DFT results

Sr2MgAl7 (space group P-4m2) | DFT (LDA) | DOS near EF (about ±0.2 eV) 0.234 states/eV per atom
Y2W (space group I4/mmm), at 8 GPa | DFT (PBEsol) | DOS near EF (about ±0.2 eV) 1.204 states/eV per atom | average Fermi velocity 3.437 10⁵ m/s
HfTi2Cr2N5 (space group R3m), on the lattice of HfTi2Mo2N5 | DFT (PBEsol) | DOS near EF (about ±0.2 eV) 0.360 states/eV per atom | electron spin polarization in an energy window around EF -14.17 % | largest on-site spin moment 2.219 μB
VRh3 (space group Pm-3m), -0.8% biaxial strain in the (001) plane | PBEsol+SOC | average Fermi velocity 4.736 10⁵ m/s
Ag6AsPO8 (space group R3), -3% biaxial strain in the (10-10) plane | GW (G₀W₀@PBE) (remark: doubtful: the cells may differ in a second way, such as a distortion that only some of them made, so their differences needn't come from the stated change) | calculated E_gap 1.24 eV
MnCo2Al2Ga2 (space group F222) | DFT (LDA) | DOS near EF (about ±0.4 eV) 0.659 states/eV per atom | electron spin polarization in an energy window around EF -31.76 % | largest on-site spin moment 1.319 μB
KAg2TlSe2 (space group P-3m1) | DFT (PBEsol) | mean atomic volume 25.7 Å3/atom
C4H11NO2 (space group P2_1/c), at 4.5 GPa | rVV10 | mean atomic volume 6.2 Å3/atom; vs observed: C4H11NO2 (P21/c) at ambient pressure: volume = 7.95 Å³/atom (200 K, diffraction)
Ta5W2 (space group R-3m) | HSE12s+SOC | calculated E_gap 0.00 eV
RuCu2 (space group Cmcm) | DFT (PBEsol) (remark: without LO-TO splitting) | top zone-centre optical mode 257 cm^-1
Bi12HfO20 (space group I23) | DFT (PBEsol) | effective mass of electrons 0.49 mₑ
ZrTiSi (space group I4/mmm) | DFT (r2SCAN) | incompressibility 136 GPa
FeRuO4 (space group I4_1md), on the lattice of FeSbO4 | PBEsol+DMFT | largest persistent d-electron local moment in the paramagnet 4.307 μB | largest instantaneous d-shell magnetic moment 4.393 μB
LiIn2AsS2 (space group I-4m2) | optB88-vdW | effective mass of electrons 0.09 mₑ
Ba4PbO5 (space group I4/m) | hybrid DFT (HSE06) | calculated min. direct gap 3.466 eV
Ni2B (space group P6_3/mmc) | SCAN (remark: doubtful: it includes the strain energy of another functional's geometry) | formation enthalpy -0.08 eV per atom; vs observed: Ni2B (tetragonal, I4/mcm): formation enthalpy = -63.8 kJ/mol (298 K)
Sc3AuO6 (space group P-1) | hybrid DFT (HSE06) | calculated E_gap 3.51 eV
Al5B2P2As5 (space group R3m) | MACE-MPA-0 (machine-learned potential) (remark: without LO-TO splitting) | top zone-centre optical mode 497 cm^-1
Cs2AgBiCl6 (space group P4/mmm), P4/mmm order with 67% unlike pairs | GW (G₀W₀@r²SCAN) (remark: doubtful: the k-mesh, or the interpolation on it, may be too coarse) | calculated E_gap 1.04 eV; vs observed: Cs2AgBiCl6 (elpasolite (double perovskite), Fm-3m): band gap = 2.77 eV (powder, indirect)
NbSe2 (space group R3m) | r²SCAN-L | DOS near EF (about ±0.2 eV) 0.749 states/eV per atom
ScCu2GeP (space group I4mm) | DFT (PBEsol) | calculated E_gap 0.00 eV
C3H9ISn (space group P2_1/m) | rVV10 | mean atomic volume 13.2 Å3/atom
InGa7Te2Se6 (space group P3m1), +1.6% biaxial strain in the (0001) plane | HSE06+D3 | calculated E_gap 0.83 eV
MnRh2Ge4 (space group P4/mmm) | BEEF-vdW | formation enthalpy -0.15 eV per atom
CaAgSb (space group P-6m2) | PET-MAD-S 1.6 (machine-learned potential) | VRH shear modulus G 25.39 GPa | Hill-averaged Young's modulus 64.03 GPa | stiffness matrix element C11 112.5 GPa | stiffness matrix element C12 48.85 GPa | stiffness matrix element C13 17.04 GPa | stiffness matrix element C33 53.12 GPa
RbKPb2As2 (space group P3m1) | PET-MAD-S 1.6 (machine-learned potential) | mean atomic volume 34.2 Å3/atom
Ac2SiI2 (space group P-3m1), -1% biaxial strain in the (0001) plane | rMS-RPBEl | effective mass of electrons 0.32 mₑ
tetragonal SnTiO3 (space group P4mm) | DFT (PBEsol) | incompressibility 77 GPa; vs observed: SnTiO3 (R-3): bulk modulus = 23 GPa (synchrotron powder diffraction in a diamond anvil cell to 19 GPa)
K4PdP2 (space group R-3m) | DFT (r2SCAN) | formation enthalpy -0.38 eV per atom
C6F6 (space group P2_1/c) | HSE06+BSE | binding energy of the lowest zero-momentum exciton 2.143 eV | 589 nm refractive index with excitonic contributions included 1.692
K2ZrTaO6 (space group Fm-3m), +0.75% biaxial strain in the (001) plane | HSEsol | calculated E_gap 0.00 eV
NbWCo8 (space group P4/m) | DFT (PBEsol) | formation enthalpy -0.02 eV per atom